crystal	symmetry	theory	remark	result	observed
CrVO4-type PVO4	-	WC	not the ground state	largest atomic spin magnetic moment 1.502 μ_B	ordered moment = 0.8 μB (for V, 2 K, neutron powder diffraction)
4H-SiC	P6_3mc, No. 186	GW (G₀W₀@PBE)	-	theoretical minimum direct band gap 4.332 eV	SiC (cubic, F-43m): smallest direct gap = 6.0 eV (300 K)